Within DD-r2SCANH with spin-orbit coupling, HgAg$_2$SiSe$_4$ in I$\bar{4}$2m is found to have a computed band gap of 0.9 eV.
Within DD-RSH-CAM with spin-orbit coupling, ThOS in P4/nmm is found to have a computed band gap of 2.2 eV. Experiment gives it a band gap of 2.22 eV (single crystal, single-crystal optical absorption).
Within r2SCAN0, SrZrO3 in Pnma is found to have a computed band gap of 6.5 eV.
Within DFT-HSE06, Mg2Cr3SbS8 in R-3m is found to have a computed band gap of 1.1 eV.
Cd$_3$SiO$_5$ in P4/nmm was studied in QSGW, where its computed band gap equals 4.2 eV.
Within G0W0 with spin-orbit coupling, HgCu$_2$SiSe$_2$S$_2$ in C2 is found to have a computed band gap of 0.8 eV.
Zr$_5$Sc$_2$O$_{13}$ in R3 was studied in DD-RSH-CAM with spin-orbit coupling, where its computed band gap equals 6.5 eV.
SnAl$_2$MgN$_4$ in I$\bar{4}$2m was studied in DD-r2SCANH with spin-orbit coupling, where its computed band gap equals 4.1 eV.
Within DFT-HSE06, Ba2ThO4 in Pbam is found to have a computed band gap of 4.5 eV.
Within evGW0, InGeSe in R-3m is found to have a computed band gap of 0.9 eV.
Within DFT-HSE06, NiZr12Sn3O32 in I-42m is found to have a computed band gap of 1.6 eV.
Within r2SCAN0, CrMg$_{31}$O$_{32}$ in P4/mmm is found to have a computed band gap of 4.2 eV.
Ba4PdSn11O16 in Pm was studied in DFT-HSE06, where its computed band gap equals 1.2 eV.
Within DFT-HSE06, Sr6CaHf(BO3)6 in R-3 is found to have a computed band gap of 6.5 eV.
CdUO4 in Cmmm was studied in DFT-HSE06, where its computed band gap equals 3.9 eV.
LaKSiS$_4$ in P2$_1$ was studied in DFT-r2SCAN, where its computed band gap equals 3.2 eV.
ilmenite-type MnGeO$_3$ in R$\bar{3}$ was studied in DFT-HSE06, where its computed band gap equals 3.6 eV.
Lu15Bi16ReO48 in P1 was studied in DFT-HSE06, where its computed band gap equals 1.3 eV.
In$_3$Cd$_2$Ac$_3$ in Cmcm was studied in DFT-r2SCAN, where its computed band gap equals 0.0 eV.
PbBaGeO$_4$ in P2$_1$2$_1$2$_1$ was studied in DFT-HSE06, where its computed band gap equals 4.7 eV.
Within DFT-HSE06, InLa$_3$Te$_6$ in P2$_1$2$_1$2 is found to have a computed band gap of 0.8 eV.
Within DFT-r2SCAN, CrSc$_{23}$Y$_8$O$_{48}$ in P2 is found to have a computed band gap of 2.6 eV.
SrPrInO4 in P212121 was studied in DFT-HSE06 (remark: 4f levels left out), where its computed band gap equals 4.3 eV.
α-Li$_3$BN$_2$ was studied in DFT-HSE06, where its computed band gap equals 4.7 eV.
InGa24Al7N32 in P1 was studied in r2SCANh, where its computed band gap equals 3.5 eV.
Within DFT-HSE06, Al$_{24}$Sr$_{16}$AsO$_{48}$Se$_3$ in F$\bar{4}$3m is found to have a computed band gap of 0.0 eV.
Hg2CdTe3 in Cc was studied in DFT-r2SCAN, where its computed band gap equals 0.0 eV.
Within an optimally tuned hybrid, monoclinic Dy$_2$O$_3$ (remark: 4f levels left out) is found to have a computed band gap of 6.3 eV. In experiments on Dy2O3 (Ia-3), the band gap is 5.0 eV.
Rb2C2O4 in Pbam was studied in DD-r2SCANH with spin-orbit coupling, where its computed band gap equals 7.2 eV.
Within DFT-r2SCAN, AlZn$_2$Ta in P4/mmm is found to have a computed band gap of 0.0 eV.
Within r2SCAN+rVV10, Al$_2$Se$_3$ in Cc is found to have a computed band gap of 2.5 eV. In the lab, it shows a band gap of 3.1 eV.
MoGdO$_5$ in P2$_1$/c was studied in DFT-HSE06, where its computed band gap equals 3.8 eV.